DFT results

OFR2 run on TiCr2 [#227], biaxially strained by +3% in the (001) plane finished: mean density of states in a window of roughly ±0.2 eV centred on EF = 0.561 states/eV per atom, strain energy = 18.78 meV/atom, average of the two in-plane principal stresses (tension taken as positive) = 7.497 GPa
MS0 run on MoPbO2 [#12] (remark: doubtful: it includes the strain energy of another functional's geometry) finished: heat of formation = -1.24 eV/atom
GGA-PBEsol run on Cd5SeTe4 [#82] finished: lowest zone-center optical phonon frequency (negative if imaginary) = 40.54 cm-1
vdW-DF-cx run on TiNbCuAl3 [R3m] (remark: doubtful: it includes the strain energy of another functional's geometry) finished: energy of mixing ΔE_mix (reference states: Nb2CuAl3 and Ti2CuAl3, both in space group R-3m) = 4.475 meV/atom
HSE06 hybrid DFT run on L21 NbCo2Al finished: mean density of states in a window of roughly ±0.2 eV centred on EF = 0.244 states/eV per atom, spin polarisation in the vicinity of the Fermi level = 4.21 %, largest local magnetic moment (spin contribution) = 1.439 μ_B; vs observed: ordered moment = 0.67 μB (for Co)
HSE06 hybrid DFT run on ScCoPdIn [#216] finished: polycrystalline longitudinal sound velocity = 4.858 km s⁻¹, transverse acoustic velocity vT in polycrystalline form = 2.680 km s⁻¹, Debye characteristic temperature from elastic data = 346.2 K
PET-MAD-S 1.6 (machine-learned potential) run on wurtzite BeO [#186], under +6.75% shear between [1-100] and [11-20] finished: strain energy = 15.87 meV/atom, tangential stress = 10.99 GPa
vdW-DF-C09 run on LaNi2Mg [R-3m] finished: heat of formation = -0.13 eV/atom
HSE06 hybrid DFT run on MgTi2Cr [#123], cell parameters taken from MgTi2Mo finished: mean density of states in a window of roughly ±0.2 eV centred on EF = 0.448 states/eV per atom, average band velocity magnitude at EF = 2.048 10⁵ m/s
SCAN run on Pd2InAl [#225] finished: mean atomic volume = 15.6 A^3/atom
r2SCAN meta-GGA run on Zr4PdPt3Ge4 [#215] finished: lowest zone-center optical phonon frequency (negative if imaginary) = 101.0 cm-1
r2SCAN meta-GGA run on LaIrSn3 [#107] finished: crystal density = 9.036 g/cm³, ⟨dNN⟩ = 2.755 Å, unit-cell parameter a = 4.797 Å, lattice parameter c = 10.98 Å, mean Ir-site bond distance (CN = 5) = 2.599 Å
rVV10 run on AgBS2 [#15], biaxially strained by -3% in the (001) plane finished: mean atomic volume = 19.2 A^3/atom
MACE-MPA-0 (machine-learned potential) run on CaYZn4 [Immm] finished: polycrystalline shear modulus in the Voigt-Reuss-Hill approximation = 29.25 GPa, isotropic Young's modulus in the Voigt–Reuss–Hill (VRH) scheme = 72.86 GPa, Poisson's ratio (Voigt–Reuss–Hill average) = 0.246, polycrystalline longitudinal sound velocity = 4.112 km s⁻¹, transverse acoustic velocity vT in polycrystalline form = 2.388 km s⁻¹, Debye characteristic temperature from elastic data = 285.6 K
evGW@r²SCAN run on SrO2 [#63], +0.75% [001] uniaxial strain finished: calculated Eg (direct) = 6.818 eV
HSE12 run on Co2Si2Ge [#164], cell parameters taken from Co2Ga2Ge finished: calculated energy gap = 0.00 eV
HSE06 hybrid DFT run on Pb3GeO [#74] finished: lowest zone-center optical phonon frequency (negative if imaginary) = -151.8 cm-1
LAK run on In3PSb2 [#156] finished: calculated energy gap = 0.00 eV
GGA-PBEsol run on SrLu2S2H4 [#139] (remark: doubtful: the gap is so narrow that the bands may be inverted) finished: hole eff. mass (directional harmonic avg.) = 0.471 m0
r2SCAN meta-GGA run on Mo3C2 [#167] (remark: doubtful) finished: phonon-limited basal-plane resistivity at room temperature = 97.23 μΩ cm, e-ph resistivity at room temperature (I ∥ c) = 102.9 μΩ cm, λe-ph = 2.053, mean free path le of conduction electrons at room temperature = 0.998 nm; vs observed: Mo3C2 (phase not stated): resistivity = 49 μΩ cm (298 K)
SevenNet-l3i5 (machine-learned potential) run on Sr2YAgTe4 [#10] (remark: without LO-TO splitting) finished: highest-frequency Γ mode without LO–TO splitting = 143 cm-1
r2SCAN meta-GGA run on D022 NbAl3, -0.5% [100] uniaxial strain (remark: without LO-TO splitting) finished: highest-frequency Γ mode without LO–TO splitting = 368 cm-1
GGA-PBEsol run on LaPdMnGe2 [I-4m2], at 10 GPa finished: unit-cell parameter a = 4.126 Å, lattice parameter c = 10.15 Å, crystal density = 8.562 g/cm³, ⟨dNN⟩ = 2.589 Å, shortest center-to-vertex distance in the La coordination polyhedron = 3.164 Å, maximum first-shell bond length around lanthanum = 3.270 Å
r²SCAN+D4 run on Fr4SeS5 [#8] (remark: doubtful: it includes the strain energy of another functional's geometry) finished: heat of formation = -1.00 eV/atom